DFT results

HfNiSi4 [P2/c], at 3 GPa by GGA-PBEsol → calculated band gap Eg 0.00 eV
Ba3ZrTi2O9 [Pmm2] by HSE → calculated band gap Eg 3.60 eV
MoTaTe4 [P-6m2] by GGA-PBEsol → calculated band gap Eg 0.00 eV
normal spinel Mg2TiO4 [Fd-3m] by GGA-PBE → calculated band gap Eg 4.40 eV
MgZn3O4 [R3m] by revTPSS → calculated band gap Eg 1.01 eV [experimental value: Mg0.25Zn0.75O (alloy, wurtzite, P63mc): band gap 3.8 eV (film, 300 K, optical absorption)]
SnSiO4 [C222_1], +2% biaxial strain in the (001) plane by mBJ → calculated band gap Eg 5.29 eV
BiSbS3 [C2] by HSE → calculated band gap Eg 1.96 eV
ZrMoTe4, sheet by r²SCAN → calculated band gap Eg 0.00 eV
KI [Fm-3m] by GW (G0W0@PBE) → calculated band gap Eg 6.28 eV [experimental value: band gap 6.2 eV (rocksalt)]
BaMg2P2 [P-3m1], +2.4% biaxial strain in the (10-10) plane, other dimensions held by GW (G0W0@LDA) → calculated band gap Eg 1.85 eV
berndtite (SnS2) [P-3m1], -1.2% uniaxial strain along [1-100] by HSE06@PBE → calculated band gap Eg 2.02 eV [experimental value: unstrained SnS2 (2H, P-3m1): band gap 2.2 eV (indirect)]
HgZnS2 [P3m1], +1.6% uniaxial strain along [0001] by PBEsol+U → calculated band gap Eg 0.18 eV
Ni3HgC [Pm-3m] by LDA (VWN) → calculated band gap Eg 0.00 eV
GaAlSb2 [R3m] by GW (G0W0@PBE) → calculated band gap Eg 0.64 eV
TiCoIrAl [P4mm] by LAK → calculated band gap Eg 0.00 eV
Hf3TiAl2C2 [P3m1], -0.75% biaxial strain in the (10-10) plane by r²SCAN → calculated band gap Eg 0.00 eV
SnSi3Ge4 [I2_12_12_1] by HSE03 → calculated band gap Eg 0.75 eV
Sc3InO6 [R3], -3.6% uniaxial strain along [0001] by mBJ → calculated band gap Eg 5.49 eV
Al2AsSb [P-4m2] by r²SCAN → calculated band gap Eg 1.06 eV
WC-type NbN [P-6m2], +2.25% biaxial strain in the (0001) plane, other dimensions held by SCAN → calculated band gap Eg 0.00 eV [experimental value: unstrained NbN (phase not stated): band gap 0 eV (a metal, no gap)]
ZnCo6P4 [P-6m2], on the lattice of MgCo6P4 by r²SCAN → calculated band gap Eg 0.00 eV
Pb5SSe2Te2 [R3m], -1.2% biaxial strain in the (0001) plane by HSE → calculated band gap Eg 0.59 eV
TlHg3 [Pm-3m], on the lattice of MgHg3 by vdW-DF-C09 → calculated band gap Eg 0.00 eV
Ba4InNbO8 [C2/m] by HSE06@PBE → calculated band gap Eg 4.30 eV